3R-CuInO$_{2}$
functional: DFT (PBEsol)
average volume per atom: 13.5 Å³ per atom
experimental value: volume = 13.60 Å³/atom (diffraction)

AlB2-type TaB2 [P6/mmm], at 9 GPa
functional: DFT (PBEsol)
average volume per atom: 8.8 Å³ per atom
experimental value: TaB2 (P6/mmm) at ambient pressure: volume = 8.93 Å³/atom (diffraction)

Nowotny–Juza lithium zinc nitride, external pressure of 15 GPa
functional: DFT (PBEsol)
average volume per atom: 8.6 Å³ per atom
experimental value: LiZnN (F-43m) at ambient pressure: volume = 9.67 Å³/atom (diffraction)

MgSiS3 [R-3]
functional: DFT-LDA
average volume per atom: 17.2 Å³ per atom

cesium peroxide (CsO) [Immm], (001) biaxial strain, ε = -1.2%
functional: r2SCAN meta-GGA
average volume per atom: 26.0 Å³ per atom
experimental value: unstrained CsO (Immm): volume = 26.11 Å³/atom (diffraction)

BaCd$_{2}$P$_{2}$ [P$\bar{3}$m1]
functional: DFT (PBEsol)
average volume per atom: 24.8 Å³ per atom

Rh$_{3}$Ti [Pm$\bar{3}$m]
functional: DFT (PBEsol)
average volume per atom: 13.7 Å³ per atom
experimental value: volume = 13.96 Å³/atom (diffraction)

rutile osmium dioxide
functional: DFT (PBEsol)
average volume per atom: 10.6 Å³ per atom
experimental value: volume = 10.75 Å³/atom (diffraction)

LiI [P63/mmc]
functional: DFT (PBEsol)
average volume per atom: 25.6 Å³ per atom
experimental value: LiI (Fm-3m): volume = 27.00 Å³/atom (diffraction)

BiH3 [Pm-3m]
functional: DFT-LDA
average volume per atom: 17.6 Å³ per atom

L21 Au$_{2}$HfIn
functional: DFT-LDA
average volume per atom: 18.1 Å³ per atom
experimental value: volume = 17.28 Å³/atom (diffraction)

fluorite-type CoSi2 [Fm-3m], at 8 GPa
functional: r2SCAN meta-GGA
average volume per atom: 12.1 Å³ per atom
experimental value: CoSi2 (Fm-3m) at ambient pressure: volume = 12.87 Å³/atom (diffraction)

NaSbSr [P$\bar{6}$2m]
functional: PET-MAD-S 1.6 (machine-learned potential)
average volume per atom: 31.7 Å³ per atom

Ni$_{3}$S$_{2}$Y$_{2}$ [R$\bar{3}$m]
functional: MACE-MPA-0 (machine-learned potential)
average volume per atom: 17.5 Å³ per atom

zinc-blende ZnS [F-43m]
functional: PW91
average volume per atom: 20.0 Å³ per atom
experimental value: volume = 19.78 Å³/atom (diffraction)

ordered AlP$_{0.5}$Sb$_{0.5}$ [P$\bar{4}$m2], uniaxial strain ε = +1% along [100]
functional: PBE+D3(BJ)
average volume per atom: 24.4 Å³ per atom